Calculated properties

Task: estimate the HSE06@PBE result for a two-dimensional crystal of SnS.
Answer: E_vac − E_VBM 4.59 eV

Task: estimate the PBEsol result for orthorhombic La₃FeAl₂O₉ (Cmmm) (biaxial ε∥ = +1.5%, (001) plane) (remark: doubtful).
Answer: density of states within about 0.4 eV of the Fermi energy 0.182 states/eV per atom, maximum spin magnetic moment on a single atom 3.301 μ_B and E_strained − E_unstrained 12.04 meV/atom

Q: What does r2SCAN give for orthorhombic Ag₂S (Cmcm) (Cmc2₁ starting structure)?
A: The relative energy E_rel (reference: Cmcm structure) is 0.32 meV/atom.

Q: What does mBJ give for rhombohedral Cr₃FeO₆ (R3) (remark: doubtful)?
A: The mh* (harmonic average over directions) is 4.073 m_e.

Task: estimate the PBE0@PBE result for B1 PbTe (+1% (001) biaxial strain, out-of-plane dimension fixed).
Answer: theoretical minimum vertical band gap 1.637 eV
Experimentally, unstrained PbTe (rocksalt, Fm-3m) has a smallest direct gap of 0.32 eV (300 K).

Task: estimate the HSE06@PBE result for trigonal ordered Na₁.₅Li₁.₅P (P3m1).
Answer: theoretical band gap Eg 1.81 eV

Q: What does PBEsol give for Ba2ZrTiO6 (P4/mmm)?
A: The a-axis lattice constant is 4.105 Å, the unit-cell edge length c is 8.141 Å, the D_calc is 6.169 g/cm3, the mean nearest-neighbour (NN) spacing is 2.175 Å, the shortest O–neighbor distance in the first coordination shell is 1.940 Å and the maximum first-shell bond length around oxygen is 2.130 Å.

Task: estimate the rev-vdW-DF2 result for AsI3 (R-3) (+2% uniaxial strain along [1-100]) (remark: doubtful).
Answer: mh* (harmonic average over directions) 0.932 m_e

Q: What does GFN1-xTB (tight binding) give for rhombohedral ordered Sn₀.₂Si₀.₈C (R3m) ([11̄00], [0001] shear strain component = +4.5%)?
A: The mh* (harmonic average over directions) is 1.144 m_e, the E_strained − E_unstrained is 6.894 meV/atom and the shear stress is 4.236 GPa.

Task: estimate the r2SCAN+rVV10 result for tetragonal LiInO₂ (I4₁/amd) (biaxial ε∥ = -1.5%, (001) plane).
Answer: mh* (harmonic average over directions) 0.871 m_e, E_strained − E_unstrained 4.277 meV/atom and mean in-plane normal stress in the tension-positive convention -4.132 GPa

Q: What does GFN1-xTB (tight binding) give for NbWS2Se2 (P-6m2)?
A: The minimum optical phonon frequency ω_min at the Γ point (imaginary modes negative) is 14.74 cm^-1.

Task: estimate the PBE result for hexagonal NbWMoC₃ (P6̄m2) (P6̄m2 chemical order, 0% hetero-pairs).
Answer: average volume per atom 10.8 A^3/atom

Q: What does PBEsol give for SiO2 (P6222) (+1% biaxial strain in the (10-10) plane)?
A: The electron band mass is 0.52 m_e.
In the lab, SiO2 (amorphous) shows an electron mass of 0.5 m_e (film, tunnelling effective mass, thermally grown thin oxide, Fowler-Nordheim tunnelling).

Q: What does PBE give for B2 RhAl (Pm3̄m)?
A: The average volume per atom is 13.6 A^3/atom.

Task: estimate the PBE result for tetragonal V₃AgZn₈ (P4/mmm) (remark: doubtful).
Answer: magnetic moment 0.06 μB per atom

Task: estimate the r2SCAN result for Si3CGe2 (P3m1) (-4.5% biaxial strain in the (0001) plane, other dimensions held).
Answer: density of states within about 0.2 eV of the Fermi energy 0.199 states/eV per atom

Task: estimate the LDA result for trigonal Nb₄RuAlC₂ (P3̄m1).
Answer: formation energy per atom -0.48 eV/atom

Q: What does PBEsol give for tetragonal TiCo₄Al₈ (I4/mmm)?
A: The density of states within about 0.4 eV of the Fermi energy is 0.695 states/eV per atom.

Q: What does PBE+U give for hexagonal Gd₂RuGa₃ (P6₃/mmc)?
A: The magnetic moment is 2.42 μB per atom.

Q: What does PBEsol give for monoclinic VTaTe₄ (P2/m)?
A: The density of states within about 0.2 eV of the Fermi energy is 0.594 states/eV per atom, the spin polarisation in the vicinity of the Fermi level is 10.31 % and the maximum spin magnetic moment on a single atom is 1.200 μ_B.

Q: What does PBE give for trigonal Ir₂Pd₂GeSi (P3m1)?
A: The formation energy per atom is -0.32 eV/atom.

Task: estimate the LDA result for WMoSe2Te2 (P-6m2).
Answer: mh* (harmonic average over directions) 0.634 m_e

Q: What does PBE give for delta-WN (biaxial ε∥ = -1.6%, (0001) plane)?
A: The average volume per atom is 10.2 A^3/atom.
Experiment gives unstrained WN (P-6m2) a volume of 10.23 Å³/atom (diffraction).

Task: estimate the PBE result for orthorhombic BaSrZr₂O₆ (Amm2) (starting from the Amm2 structure).
Answer: electron band mass 0.53 m_e

Task: estimate the MACE-MPA-0 (machine-learned potential) result for Nb5Co11 (P4mm).
Answer: shear modulus (VRH average) 75.96 GPa, Hill-averaged Young's modulus 203.2 GPa, elastic stiffness coefficient c11 265.2 GPa, elastic stiffness coefficient c12 178.0 GPa, elastic stiffness coefficient c13 179.5 GPa and elastic stiffness coefficient c33 273.6 GPa

Task: estimate the PBE result for trigonal TiZr₂O₆ (P3̄m1).
Answer: D_calc 5.676 g/cm3, mean nearest-neighbour (NN) spacing 2.129 Å, a-axis lattice constant 3.579 Å, unit-cell edge length c 8.605 Å and average distance from the Ti site to its 8 nearest neighbors 2.125 Å

Task: estimate the LAK result for MgZn2O3 (Cm).
Answer: electron band mass 0.27 m_e

Task: estimate the HSE06@PBE result for a two-dimensional crystal of GeP (in-plane strain: +2.4%, biaxial).
Answer: E_vac − E_CBM 3.82 eV

Q: What does r2SCAN give for B2 CoFe?
A: The density of states within about 0.2 eV of the Fermi energy is 0.411 states/eV per atom, the average Fermi velocity is 5.339 10⁵ m/s, the spin polarisation in the vicinity of the Fermi level is -33.62 % and the maximum spin magnetic moment on a single atom is 3.012 μ_B.
Measurements on it find an ordered moment of 3 μB (B2, for Fe, ordered alloy, approximate value, polarised neutron diffraction).

Task: estimate the PBEsol result for orthorhombic ordered Mg₀.₄Zn₀.₆O (Imm2) (-2.25% (001) biaxial strain, out-of-plane dimension fixed).
Answer: mean nearest-neighbour (NN) spacing 1.939 Å, shortest Mg–neighbor distance in the first coordination shell 1.933 Å and maximum first-shell bond length around magnesium 1.940 Å

Task: estimate the r2SCAN+rVV10 result for rhombohedral ordered Mg₀.₅Zn₀.₅O (R3̄m).
Answer: theoretical band gap Eg 3.40 eV
Experimentally, Mg0.5Zn0.5O (alloy, P63mc) has a band gap of 4.5 eV (film).

Q: What does LDA give for trigonal Sn₂Si₄C₃Ge₃ (P3m1) (external pressure of 4 GPa)?
A: The theoretical band gap Eg is 0.00 eV.